Calculated properties

With EAM (force field), we obtain for L12 MgAg3 (Pm-3m) (+1.5% biaxial strain in the (001) plane) a V/N of 18 Å3/atom. When unstrained MgAg3 (Pm-3m) is measured, the volume is 17.34 Å³/atom (diffraction).
Calculations on cubic aluminum antimonide (+1.2% biaxial strain parallel to (111)) with PBE+D3(BJ) yield a V/N of 30 Å3/atom. Measurements on unstrained AlSb (F-43m) find a volume of 28.86 Å³/atom (diffraction).
With DFT (PBEsol), we obtain for ordered SnS0.5Te0.5 (No. 8) (uniaxial strain ∥ [100]: -2%) a V/N of 27 Å3/atom.
Calculations on MgCd2SSe2 (Imm2) with DFT-LDA yield a V/N of 26 Å3/atom.
With PET-MAD-S 1.6 (machine-learned potential), we obtain for AlCu (P-6m2) (-1% uniaxial strain along [1-100]) a V/N of 13 Å3/atom. Experiment gives unstrained AlCu (C2/m) a volume of 14.03 Å³/atom (diffraction).
Calculations on Co3TaTi2 (No. 8) with PET-OMat-S (machine-learned potential) yield a V/N of 14 Å3/atom.
Calculations on OPb6Te5 (No. 12) (-1.2% biaxial strain parallel to (001)) with GFN1-xTB (tight binding) yield a V/N of 27 Å3/atom.
With DFT (PBE), we obtain for FeHfO6Sr2 (No. 225) (opposite spins on successive (111) layers) a V/N of 12 Å3/atom.
Calculations on GaAlN2 (R3m) with DFT (PBE) yield a V/N of 11 Å3/atom.
With r2SCAN meta-GGA, we obtain for FH3Na4 (No. 123) a V/N of 13 Å3/atom.
With PBE+D3(BJ), we obtain for alpha-tin monoxide (No. 129) a V/N of 18 Å3/atom. Experiment gives it a volume of 17.48 Å³/atom (diffraction).
With PET-OMat-S (machine-learned potential), we obtain for CTaTi (No. 156) a V/N of 14 Å3/atom.
With PET-OMat-S (machine-learned potential), we obtain for GeZn5 (No. 155) (+2.25% biaxial strain parallel to (0001)) (remark: doubtful: it relaxed to a cell whose proportions differ from the given one's by over 8%) a V/N of 16 Å3/atom.
With CHGNet 0.3.0 (machine-learned potential), we obtain for ordered W0.5Mo0.5Ge0.5Si1.5 (No. 38) (uniaxial strain ∥ [010]: -2.25%) a V/N of 14 Å3/atom.
Calculations on Ge5HfSi4 (No. 8) with PET-OMat-S (machine-learned potential) yield a V/N of 23 Å3/atom.
Calculations on NbZr5 (No. 25) with DFT (PBEsol) yield a V/N of 21 Å3/atom.
Calculations on AgAlCu (No. 12) with EAM (force field) (remark: doubtful: it relaxed to a cell whose proportions differ from the given one's by over 8%) yield a V/N of 15 Å3/atom.
With DFT (PBEsol), we obtain for Ba2ZrMoO6 (Fm-3m) (-3.6% uniaxial strain along [111]) a V/N of 14 Å3/atom.
With MACE-MPA-0 (machine-learned potential), we obtain for antiperovskite Ca3OSn (No. 221) a V/N of 23 Å3/atom. As measured, it has a volume of 22.59 Å³/atom (diffraction).
Calculations on ordered Ga0.6Al0.4P0.8As0.2 (No. 8) (uniaxial strain ∥ [001]: +3%) with PET-MAD-S 1.6+D3(BJ) (machine-learned potential) yield a V/N of 21 Å3/atom.
Calculations on WMo2C3 (P-6m2) (+2% uniaxial strain along [1-100]) with DFT (PBEsol) yield a V/N of 10 Å3/atom.
With DFT (PBEsol), we obtain for GeO6Si2 (No. 21) (+3% biaxial strain parallel to (010)) a V/N of 15 Å3/atom.
Calculations on LiMnPO4 (I-4) with DFT (PBEsol) yield a V/N of 12 Å3/atom. As measured, LiMnPO4 (Pnma) has a volume of 10.81 Å³/atom (diffraction).
Calculations on NbO4V (No. 115) with DFT (PBEsol) yield a V/N of 10 Å3/atom.